DFT results

| Formula | Symmetry | Method | Volume [Å³ per atom] | lab value |
|---|---|---|---|---|
| Y2Rh3PdGe4 | P-4m2 | DFT (r2SCAN) | 17.7 | - |
| Ni12AgSb3 | P4/mmm | DFT (r2SCAN) | 12.5 | - |
| CuBrCl | Cm | r²SCAN+U+rVV10 | 23.0 | - |
| Mg2Pd5Zn5 | C2/m | DFT (r2SCAN) | 14.8 | - |
| C14H17BF2N4 | P-1 | r²SCAN+rVV10 | 8.9 | - |
| Ta4CoCu | P4/mcc | DFT (r2SCAN) | 15.7 | - |
| AuIBr | P-1 | r²SCAN+rVV10 | 31.4 | - |
| C8H9BrF3NO | P1 | r²SCAN+rVV10 | 10.0 | volume 10.84 Å³/atom (200 K, diffraction) |
| Y2Sc2C2N | C2/m | DFT (r2SCAN) | 16.4 | - |
| NiSbP | P21/c | DFT (r2SCAN) | 17.3 | - |
| La11Rh4Ag9 | Cmmm | DFT (r2SCAN) | 25.6 | - |
| Ca5Y | P2/m | DFT (r2SCAN) | 41.2 | - |
| TbRu2CP | Cmcm | DFT (r2SCAN) | 14.6 | - |
| Tl2TeS8 | P-1 | r²SCAN+rVV10 | 28.3 | - |
| RhSb3S8 | R-3m | r²SCAN+rVV10 | 22.0 | - |
| C4H12Cl3N4O2Rh | P-1 | r²SCAN+rVV10 | 11.2 | - |
| Ni6RhCu | Fmmm | DFT (r2SCAN) | 11.1 | - |
| SrIn2Se4 | Cccm | r²SCAN+rVV10 | 29.0 | - |
| NaMnZrS3 | Cmcm | DFT (r2SCAN) | 20.5 | - |
| Cs2GaTiS4 | Fddd | r²SCAN+rVV10 | 31.0 | - |
| FePd4Ag2 | R-3m | DFT (r2SCAN) | 15.2 | - |
| Sr3CaN2Cl2 | Cm | DFT (r2SCAN) | 22.0 | - |
| Sc2Cu2In | P42/mnm | DFT (r2SCAN) | 17.8 | - |
| Fe3Rh | P4/mmm | DFT (r2SCAN) | 12.6 | - |
| CeMgPd5P2 | P4/mmm | DFT (r2SCAN) | 16.2 | - |
| TaNb2Ir | P42/mmc | DFT (r2SCAN) | 17.0 | - |
| HfNi2Ga5 | I4/mmm | DFT (r2SCAN) | 14.3 | - |
| NdHoCl3 | C2/m | r²SCAN+rVV10 | 26.6 | - |
| CuMo3O10·H2O | Pnma | r²SCAN+U | 12.3 | - |
| CuSn | Pnma | DFT (r2SCAN) | 18.6 | CuSn (P63/mmc): volume 19.33 Å³/atom (diffraction) |
| Sr8Cu2Au | C2/m | DFT (r2SCAN) | 43.7 | - |
| BaMg2Ag2In2 | R-3m | DFT (r2SCAN) | 26.1 | - |